Computed values

Within r2SCAN+rVV10, Pb replacing Pd in CuPdPtFe [#119] (substitution level 1/8) (remark: doubtful) is found to have a total spin magnetic moment of the cell of 31.35 Bohr magnetons.
A neutral vacancy on the In sublattice (site 2 of 3) in GaIn3ScN5 [#160] (supercell of 30 atoms) was studied in r2SCAN+D3(BJ), where its total spin magnetic moment of the cell equals 3 Bohr magnetons and its maximum site-projected spin moment equals 0.760 Bohr magnetons.
Within BEEF-vdW, the (001) surface of ZrCuGe [P4/nmm] (6.7 Å film) is found to have an E_vac − EF of 3.71 eV.
L12 Co3Ti was studied in r²SCAN (remark: doubtful), where its cell length a equals 3.586 angstrom. In experiments on Co3Ti (Pm-3m), a = 3.571 Å (diffraction).
Within v2-sregTM, Zr substituting for Y (14-fold site) in Y6PtIn2 [P-62m] (1 in 18) is found to have a DOS within ~0.4 eV of EF of 1.315 states/eV per atom.
A neutral vacancy on the Sn sublattice in Sn3AgPd5 [#193] (supercell of 36 atoms) was studied in r2SCAN+SOC, where its DOS within ~0.4 eV of EF equals 0.405 states/eV per atom.
Within HSE12s, WTi3 [#63] is found to have a calculated bandgap of 0.00 eV.
Within DFT-LDA, a neutral native Ni interstitial in Co2NiTe4 [#141] (28-atom host supercell, chemical potentials taken from the elemental phases) (remark: doubtful: it includes the strain energy of another functional's geometry) is found to have a formation enthalpy of 0.34 eV.